Net moment, by material and method

### Ba2NiOsO6 (P-3m1)
| source | value | notes |
|---|---|---|
| PBE+U | 0.4 μB/atom | calculated |
| DFT (r2SCAN) | 0.4 μB/atom | calculated |
| r2SCAN+U | 0.009 μB/atom | calculated |
| measured | 0.071 μB | saturation moment per atom, powder, 5 K, SQUID isothermal magnetization |

### D019 Sc3In
| source | value | notes |
|---|---|---|
| PBE0 | 0.378 μB/atom | calculated |
| DFT (r2SCAN) | 0.47 μB/atom | calculated |
| vdW-DF3-opt2 | 0.333 μB/atom | calculated |
| optB88-vdW | 0.355 μB/atom | calculated |
| DFT (LDA) | 0.212 μB/atom | calculated |
| hybrid DFT (HSE06) | 0.458 μB/atom | calculated |
| revPBE | 0.383 μB/atom | calculated |
| BEEF-vdW | 0.417 μB/atom | calculated |
| measured | 0.045 μB | saturation moment per atom, hexagonal |

### YFe3 (R-3m)
| source | value | notes |
|---|---|---|
| DFT (LDA) | 1.067 μB/atom | calculated |
| DFT (PBEsol) | 1.211 μB/atom | calculated |
| BLYP | 1.425 μB/atom | calculated |
| hybrid DFT (HSE06) | 1.863 μB/atom | calculated |
| revPBE | 1.492 μB/atom | calculated |
| r2SCAN0 | 1.9 μB/atom | calculated |
| PBE+D3 | 1.275 μB/atom | calculated |
| DFT (PBE) | 1.381 μB/atom | calculated |
| measured | 1.33 μB | saturation moment per atom, 2 K, SQUID magnetometry |
| measured | 1.22 μB/atom | at a low temperature |
| measured | 1.31 μB | saturation moment per atom |
| measured | 1.25 μB | saturation moment per atom |

### Be2Nd2SiO7 (P-421m)
| source | value | notes |
|---|---|---|
| HISS | 0.5 μB/atom | calculated |
| hybrid DFT (HSE06) | 0.5 μB/atom | calculated |
| PBEsol+U+SOC | 0.49 μB/atom | calculated |
| HLE17 | 0.5 μB/atom | calculated |
| PBEsol+U | 0.5 μB/atom | calculated |
| DFT (PBEsol) | 0.5 μB/atom | calculated |
| DFT (r2SCAN) | 0.5 μB/atom | calculated |
| measured | 0.2033 μB | saturation moment per atom, 2 K, field-saturated magnetisation at 12 T |

### PrAlGe (I41md)
| source | value | notes |
|---|---|---|
| DFT (LDA) | 0.746 μB/atom | calculated |
| PBEsol+SOC | 0.736 μB/atom | calculated |
| hybrid DFT (HSE06) | 0.673 μB/atom | calculated |
| DFT (PBE) | 0.746 μB/atom | calculated |
| DFT (r2SCAN) | 0.766 μB/atom | calculated |
| TM | 0.748 μB/atom | calculated |
| DFT (PBEsol) | 0.746 μB/atom | calculated |
| measured | 0.767 μB/atom | along c, at a low temperature, from the magnetisation, on a single crystal |
| measured | 0.8167 μB | saturation moment per atom, along c, 2 K, saturation magnetization |

### Gd3Ni2 (C2/m)
| source | value | notes |
|---|---|---|
| DFT (PBE) | 1.528 μB/atom | calculated |
| DFT (r2SCAN) | 4.61 μB/atom | calculated |
| measured | 4.2 μB/atom | at 5 K, by magnetisation, on a polycrystal |

### CaCu5-type GdFe5
| source | value | notes |
|---|---|---|
| DFT (r2SCAN) | 0.847 μB/atom | calculated |
| measured | 0.833 μB | saturation moment per atom, hexagonal |

### CeGa2 (P6/mmm)
| source | value | notes |
|---|---|---|
| DFT (PBEsol) | 0.156 μB/atom | calculated |
| DFT (PBE) | 0 μB/atom | calculated |
| DFT (r2SCAN) | 0.35 μB/atom | calculated |
| vdW-DF2 | 0.263 μB/atom | calculated |
| DFT (LDA) | 0.178 μB/atom | calculated |
| rSCAN | 0.204 μB/atom | calculated |
| hybrid DFT (HSE06) | 0.339 μB/atom | calculated |
| BLYP+SOC | 0.213 μB/atom | calculated |
| measured | 0.4667 μB | saturation moment per atom |